- Hg4ZnS4Se in R3m: HISS volume 24.8 Å³/atom
- InGa3As2SbP in Pm: DFT-LDA formation energy -0.20 eV/atom
- strontium copper bismuth sulfide SrCuBiS3 in Cmcm: DFT (PBEsol) calculated smallest direct gap 1.596 eV
- intermetallic Cu5Sn in R32, on the lattice of Cu5Ge: HSE06 hybrid DFT density of states within about 0.2 eV of the Fermi level 0.200 states/eV per atom
- SrPtSb2 in Cmmm: PET-OMAD-S (machine-learned potential) (remark: without LO-TO splitting) highest zone-center phonon 186 cm-1
- D019 Fe3Sn in P63/mmc: r2SCAN+rVV10 volume 14.0 Å³/atom [measured: volume 13.98 Å³/atom (diffraction)]
- HfZr5Rh4Cu2 in I4mm: OFR2 density of states within about 0.4 eV of the Fermi level 0.825 states/eV per atom, energy of mixing from Hf3Rh2Cu and Zr3Rh2Cu in the P4/mmm structure 3.383 meV/atom
- intermetallic Nb2Pd3 in Immm, +3% uniaxial strain along [010], other dimensions held: DFT (PBEsol) (remark: without LO-TO splitting) highest zone-center phonon 195 cm-1
- NbV5 in Cmmm: PET-OMat-S (machine-learned potential) shear modulus (Hill average) 13.45 GPa, Young's modulus (Hill average) 39.26 GPa, Poisson's ratio (Hill average) 0.460, longitudinal speed of sound in a polycrystal 5.178 km/s, transverse speed of sound in a polycrystal 1.416 km/s, elastic Debye temperature 197.9 K
- LaHg3Al in I4mm, +1% biaxial strain in the (001) plane: HSE06 hybrid DFT lowest optical phonon at the zone centre (negative if imaginary) 33.96 cm⁻¹
- MgZn4S3Te2 in Imm2, +2% uniaxial strain along [100]: r2SCAN meta-GGA static dielectric constant 9.4
- intermetallic HfPdCuGa in F-43m: MACE-MPA-0 (machine-learned potential) (remark: without LO-TO splitting) highest zone-center phonon 159 cm-1